{"formula": "Sc5InN6", "sg": "P2/m", "case": "+2.4% biaxial strain in the (001) plane, other dimensions held", "xc": "DFT (PBEsol)", "hole mass (harmonic mean over directions) [m_e]": 0.426, "energy relative to the unstrained cell [meV/atom]": 19.84, "mean in-plane stress, positive in tension [GPa]": 11.29}
{"formula": "VHfCN", "sg": "P4/mmm", "case": "-1% biaxial strain in the (001) plane", "xc": "DFT (PBE)", "volume [Å³/atom]": 11}
{"formula": "Ca2N", "sg": "R-3m", "xc": "DFT (LDA)", "formation energy [eV/atom]": -1.2}
{"formula": "monoclinic ZrO2", "sg": "P21/c", "measured": "band gap = 5.5 eV", "xc": "HSE06@PBE", "calculated band gap [eV]": 5.5}
{"formula": "Si2GeO6", "sg": "C222", "case": "+1% biaxial strain in the (100) plane", "xc": "PBE+D3(BJ)", "mean electron effective mass [m_e]": 0.54}
{"formula": "Ba2TiSnO6", "sg": "Fm-3m", "xc": "DFT (PBE)", "lowest optical phonon at the zone centre (negative if imaginary) [cm⁻¹]": 118.6, "mean electronic relative permittivity": 5.355, "long-wavelength refractive index (mean over directions)": 2.314, "birefringence (extraordinary less ordinary index)": 0.000}
{"formula": "Pb2SbTaS6", "sg": "C2/m", "xc": "DFT (PBE)", "formation energy [eV/atom]": -0.5}
{"formula": "NaCu2", "sg": "Fd-3m", "xc": "MACE-MPA-0 (machine-learned potential)", "volume [Å³/atom]": 16}
{"formula": "GaAl2P3", "sg": "P3m1", "xc": "GFN1-xTB (tight binding)", "elastic constant C44 [GPa]": 32.64, "Poisson's ratio (Hill average)": 0.267, "Vickers hardness (empirical estimate) [GPa]": 5.571, "longitudinal speed of sound in a polycrystal [km/s]": 6.487, "transverse speed of sound in a polycrystal [km/s]": 3.660, "elastic Debye temperature [K]": 434.1}
{"formula": "L10 NiZn", "sg": "P4/mmm", "case": "+1% biaxial strain in the (001) plane", "measured": "unstrained NiZn (P4/mmm): volume = 12.19 Å³/atom (diffraction)", "xc": "DFT (PBEsol)", "volume [Å³/atom]": 11}
{"formula": "CaF2-type CoSi2", "case": "-3% biaxial strain in the (001) plane", "xc": "SevenNet-0 (machine-learned potential)", "energy relative to the unstrained cell [meV/atom]": 2.342, "mean in-plane stress, positive in tension [GPa]": -1.104}
{"formula": "Ta2MoRu3Si3", "sg": "Amm2", "case": "on the lattice of Zr2MoRu3Si3", "xc": "rev-vdW-DF2", "remark": "doubtful: the average over energy may be far from the value at the Fermi level itself, and can even change the other way", "density of states within about 0.2 eV of the Fermi level [states/eV per atom]": 0.759}